[rMS-RPBEl] ZnLi3 in Pm-3m: atomic volume = 17.4 A^3/atom
[PET-OMAD-S (machine-learned potential)] Ti2CuB2 in Cmmm: atomic volume = 10.6 A^3/atom
[optB88-vdW] titanium tin platinum selenide (TiSnPtSe6) in P3m1, +2.4% biaxial strain in the (0001) plane: atomic volume = 24.1 A^3/atom
[optB86b-vdW] SiSbSe3 in R-3: atomic volume = 26.3 A^3/atom
[GFN1-xTB (tight binding)] CuPt-ordered AlInP2, at 3 GPa: atomic volume = 22.9 A^3/atom
[r²SCAN+D3(BJ)] stibnite (Sb2S3), -1% uniaxial strain along [001]: atomic volume = 24.5 A^3/atom; vs lab value: unstrained Sb2S3 (Pnma): volume 24.25 Å³/atom (diffraction)
[r2SCAN] barium calcium molybdenum oxide (BaCaMo4O8) in Amm2: atomic volume = 11.9 A^3/atom
[PBEsol] Ta-V-Pd-Al compound TaVPd2Al2 in P-4m2: atomic volume = 17.2 A^3/atom
[HSE06] Ga3CuP2Se2 in P-4m2: atomic volume = 21.3 A^3/atom
[LDA] lithium indium telluride (LiInTe2) in P-3m1: atomic volume = 25.5 A^3/atom
[WC] L21 AlFe2V: atomic volume = 11.4 A^3/atom
[MACE-MPA-0 (machine-learned potential)] KHSe in R3m: atomic volume = 25.8 A^3/atom
[MACE-MPA-0 (machine-learned potential)] yttrium carbide (Y2C) in P63/mmc: atomic volume = 23.2 A^3/atom; vs lab value: Y2C (R-3m): volume 22.71 Å³/atom (diffraction)
[PET-MAD-S 1.6 (machine-learned potential)] potassium gallium silicide (KGaSi) in P-6m2: atomic volume = 26.5 A^3/atom
[PET-OMAD-S (machine-learned potential)] Sb4AlNAs4 in I-4, +1% uniaxial strain along [110] (remark: doubtful: the cells may differ in a second way, such as a distortion that only some of them made, so their differences needn't come from the stated change): atomic volume = 23.8 A^3/atom
[N12] Sc3Se2S2 in C2/m: atomic volume = 20.1 A^3/atom
[r²SCAN+rVV10] Li-Rh compound LiRh in P-6m2: atomic volume = 13.0 A^3/atom
[PET-MAD-S 1.6 (machine-learned potential)] InAlAsSb in Pmm2, -1.2% biaxial strain in the (100) plane: atomic volume = 28.3 A^3/atom
[HSE06] GeSi5C5Sn in P3m1, at 5 GPa: atomic volume = 12.2 A^3/atom
[PET-OMat-S (machine-learned potential)] zirconium niobium carbide (ZrNb3C3) in R3m, at 1.5 GPa: atomic volume = 13.1 A^3/atom
[WC] BeZnS2 in P3m1, -3% uniaxial strain along [1-100]: atomic volume = 16.5 A^3/atom
[LDA] B1 ScSe, +2% biaxial strain in the (001) plane: atomic volume = 19.8 A^3/atom; vs lab value: unstrained ScSe (Fm-3m): volume 20.09 Å³/atom (diffraction)
[PBEsol] Y-Fe-Ni compound Y2FeNi in P4/mmm: atomic volume = 18.5 A^3/atom
[r²SCAN+SOC] silver zinc tin sulfide (Ag2ZnSnS4) in I-4: atomic volume = 23.0 A^3/atom
[PET-MAD-S 1.6 (machine-learned potential)] MgZnTl2F6 in Fm-3m: atomic volume = 13.7 A^3/atom
[optB88-vdW] strontium antimonide (SrSb) in Immm: atomic volume = 39.3 A^3/atom
[HISS] zirconium niobium gallium nitride (Zr3NbGa2N2) in P3m1: atomic volume = 15.3 A^3/atom
[LDA] h-BN, +2.4% biaxial strain in the (0001) plane: atomic volume = 8.9 A^3/atom; vs lab value: unstrained BN (P63/mmc): volume 9.04 Å³/atom (diffraction)
[optPBE-vdW] AlSe2 in C2/m: atomic volume = 23.5 A^3/atom
[HSE06] Ta-Pt-Al compound TaPt6Al in P4/mmm: atomic volume = 15.1 A^3/atom
[PBEsol] MgIn2Se4 in P-42m: atomic volume = 27.8 A^3/atom
[PBEsol] La-In compound LaIn2 in Fd-3m: atomic volume = 26.3 A^3/atom